Simulation summary

HSE06@PBE predicts that monoclinic InSe (#12) has a calculated bandgap energy of 1.0 eV. In experiments on InSe (rhombohedral, R3m), the band gap is 1.32 eV (indirect). r2SCAN gives the (0001) hcp Pd surface (13.7 Å slab) a calculated bandgap energy of 0.0 eV. Experiment gives bulk Pd (Fm-3m) a band gap of 0 eV (a metal, no gap). PBE+D3(BJ) gives rhombohedral ordered InSe0.5S0.5 (#160) a calculated bandgap energy of 0.6 eV. HSE06@PBE gives SiSeS (I212121) a calculated bandgap energy of 3.4 eV. PBEsol gives the (110) B2 SmCd surface (5.4 Å slab) a calculated bandgap energy of 0.0 eV. LDA predicts that the (001) monoclinic TiGeSi surface (#13) (12.1 Å slab) has a calculated bandgap energy of 0.0 eV. r2SCAN predicts that the (010) monoclinic ordered Ga0.75In0.25N surface (#8) (8.3 Å slab) has a calculated bandgap energy of 1.4 eV. Experiment gives Ga0.75In0.25N (alloy, wurtzite, P63mc) a band gap of 2.71 eV (film, spectroscopic ellipsometry). rev-vdW-DF2 predicts that hexagonal BN (#187) has a calculated bandgap energy of 4.3 eV. In the lab, it shows an optical gap of 6.04 eV (deep-UV cryogenic micro-photoluminescence of the exciton). PBEsol predicts that the (010) orthorhombic MgGeN2 surface (#33) (10.0 Å slab) has a calculated bandgap energy of 2.2 eV. Experiment gives MgGeN2 (Pna21) a band gap of 4.28 eV (film, optical transmittance). PBEsol predicts that orthorhombic La2CuO4 (#69) has a calculated bandgap energy of 0.0 eV. LDA gives the (11-20) rhombohedral ordered Mg0.5Zn0.5Te surface (#160) (4.4 Å slab) a calculated bandgap energy of 2.5 eV. PBEsol gives the (11-20) trigonal ordered Sn0.25Si0.75 surface (#156) (H-passivated thin film, t = 8.1 Å) a calculated bandgap energy of 1.4 eV. HSE06@PBE gives an atomically thin sheet of rhombohedral Bi2Se3 (1-layer slab) a calculated bandgap energy of 1.5 eV. When Bi2Se3 (tetradymite-type layered, R-3m) is measured, the optical gap is 0.52 eV (few layers, film, 6 layers, optical absorption). HSE06@PBE predicts that the (11-20) wurtzite GaP surface (5.7 Å slab) has a calculated bandgap energy of 1.8 eV. In the lab, GaP (P63mc) shows a band gap of 2.19 eV (nanostructure, film, 10 K, photoluminescence excitation). WC predicts that tetragonal ordered AlAs0.5P0.5 (#115) has a calculated bandgap energy of 1.1 eV. r2SCAN+SOC gives a (110)-oriented slab of TiNiGe2 (approximately 10 Å thick, indexed in the ordered unit cell, with Ir on the outermost Ni sites) a calculated bandgap energy of 0.0 eV.